Simulation summary

[PBE0@PBE] hexagonal lithium antimonide (space group P63/mmc): computed minimum vertical band gap = 3.119 eV; vs lab value: Li3Sb (Fm-3m): smallest direct gap 3.1 eV (film, optical)
[DFT (PBEsol)] Sn2Si3 (space group Cm), +2% biaxial strain in the (001) plane, other dimensions held: computed minimum vertical band gap = 0.253 eV